Calculated properties

Calculations on the (100) orthorhombic Fe2CoNi surface (Imm2) (4.9 Å film) with PBE yield a magnetic moment of 2.0 μB/atom.
Calculations on Ta at the Mo position in hexagonal WMoTe4 (P-6m2) (under -1.5% of biaxial strain in the (0001) plane, 1 in 4) with rev-vdW-DF2 yield a unit cell dimension a of 3.496 Å, a cell parameter along the c axis of 14.16 Å, an average distance from the impurity site to the 6 nearest atoms of 2.764 Å and a change in average atomic volume of -0.061 %.
With LDA, we obtain for hexagonal VPBr (P63mc) a magnetic moment of 0.1 μB/atom.
With PBE+D3(BJ), we obtain for a sheet of 2H-CdI2 (P-3m1) (2 layers) a cleavage energy of 0.2 J m⁻².
With HSE06, we obtain for the (11-20) trigonal Sn3SSeTe surface (P3m1) (4.2 Å film) a calculated smallest valence-to-conduction band gap at the same k-point of 1.877 eV.
Calculations on Se at the S position (site 4 of 4) in orthorhombic Mo3ReS8 (Pmm2) (1 in 16) with LDA yield a N(E) within ~0.4 eV of EF of 0.212 states/eV per atom.
With vdW-DF-C09, we obtain for a neutral vacancy on the Nb sublattice in hexagonal NbWS4 (P-6m2) (24-atom cell, from the pure elements) (remark: doubtful: it includes the strain energy of another functional's geometry) a formation energy E_f of 5.6 eV.
Calculations on rhombohedral Ga7Te10 (R32) with WC yield a calculated largest energy gap near the Fermi level of 0.811 eV and a calculated HOMO-LUMO gap of 0.811 eV.
With PBE, we obtain for a (10-10) surface slab of zirconium mononitride (about 11 Å thick, with As for the outermost N) a work function Φ of 4.8 eV.
With WC, we obtain for Ga at the Al position (next to 8 Al and 4 Cu) in triclinic Cu2Al5 (P-1) (1 in 25) a N(E) within ~0.4 eV of EF of 0.318 states/eV per atom.
Calculations on Pb4GeSeTe4 (R3m) with MS2 yield a hole eff. mass (directional harmonic avg.) of 0.171 m_0.
With PBE+D3(BJ), we obtain for monoclinic SbTaSe4 (Cm) a mean atomic volume of 24 Å³/atom.
Calculations on Ag2O3 (Fdd2) with B3LYP yield a calculated largest energy gap near the Fermi level of 2.127 eV and a calculated HOMO-LUMO gap of 2.127 eV.
Calculations on B substituting for N in Hf2Mo2CN (Cmmm) (1 in 4) with PBEsol yield an energy of substitution of 2.6 eV.
With PBEsol, we obtain for In substituting for Al in CuPt-ordered GaAlAs2 (R3m) (1 in 7) a unit cell dimension a of 4.030 Å, a cell parameter along the c axis of 19.75 Å, an average distance from the impurity site to the 4 nearest atoms of 2.600 Å and a change in average atomic volume of 1.476 %.
With optB88-vdW, we obtain for Te at the S position (site 3 of 4) in monoclinic NbMoS4 (Cm) (1 in 24) (remark: doubtful: it includes the strain energy of another functional's geometry) an energy of substitution of 1.3 eV.
With PBEsol, we obtain for a neutral Hf interstitial in monoclinic HfO2 (P21/c) (24-atom cell, Hf-rich) (remark: doubtful) a formation energy E_f of 5.5 eV.
Calculations on the (110) zinc blende magnesium telluride surface (11.5 Å film) with HSE06 yield a VBM depth below vacuum of 6.4 eV.
Calculations on the (010) monoclinic Ag2CuAl surface (Cm) (5.9 Å film) with r2SCAN yield a work function Φ of 4.3 eV.
Calculations on Mo2S3Se (C2/m) with PBE+D3(BJ) yield a calculated band gap of 0.7 eV. Measurements on Mo2S3Se (alloy, P63/mmc) find an optical gap of 1.79 eV (1 layer, photoluminescence).
Calculations on a two-dimensional crystal of rhombohedral GeGa2Te4 (R3m) (1 layer) with rev-vdW-DF2 (remark: doubtful) yield a work function Φ of 5.1 eV.
Calculations on zinc blende aluminium phosphide (F-43m) with PW91 yield a calculated band gap of 1.6 eV. In the lab, it shows a band gap of 2.45 eV (zincblende, 298 K, indirect).
With LDA, we obtain for Mg at the In position (site 1 of 2) in trigonal InGa2N3 (P3m1) (1 in 6) a unit cell dimension a of 3.238 Å, a cell parameter along the c axis of 16.09 Å, an average distance from the impurity site to the 4 nearest atoms of 2.006 Å and a change in average atomic volume of -1.311 %.
Calculations on the (100) costibite cobalt antimony sulfide surface (3.6 Å film) with r2SCAN (remark: doubtful: it includes the strain energy of another functional's geometry) yield a γ_surf of 0.8 J m⁻².
Calculations on the (10-10) hcp copper surface (10.9 Å film) with PBEsol yield an average nearest-neighbor distance ⟨dNN⟩ of 2.491 Å, a z_max − z_min of the slab's atomic positions of 9.308 Å and a minimum interatomic distance of 2.461 Å.
With SCAN, we obtain for Ag2Cu2ZnCd (Imm2) a N(E) within ~0.4 eV of EF of 0.329 states/eV per atom.
Calculations on the (11-20) rhombohedral ScInN2 surface (R-3m) (11.5 Å film) with r2SCAN yield an electron affinity χ of 3.6 eV.
Calculations on the (110) chalcopyrite copper gallium selenide surface (I-42d) (5.9 Å film) with PBEsol yield an average nearest-neighbor distance ⟨dNN⟩ of 2.366 Å, a z_max − z_min of the slab's atomic positions of 4.552 Å and a minimum interatomic distance of 2.332 Å.
With PBEsol, we obtain for the (100) monoclinic HfTiGeSi3 surface (C2) (8.6 Å film) a work function Φ of 4.1 eV.
With WC, we obtain for BaSrPbHfO6 (F-43m) (remark: doubtful: it includes the strain energy of another functional's geometry) an E_f of -2.6 eV/atom.
Calculations on rhombohedral Ge3Si3N8 (R-3m) with PET-OMAD-S (machine-learned potential) yield a G_VRH of 210.9 GPa, a Hill Young's modulus EH of 501.1 GPa, an elastic modulus C11 of 588.4 GPa, an elastic modulus C12 of 143.0 GPa, an elastic modulus C13 of 80.21 GPa and an elastic modulus C33 of 626.0 GPa.
Calculations on a two-dimensional crystal of rhombohedral BiSbSeTe2 (R3m) (2 layers) with HSE06@PBE yield a calculated smallest valence-to-conduction band gap at the same k-point of 0.734 eV.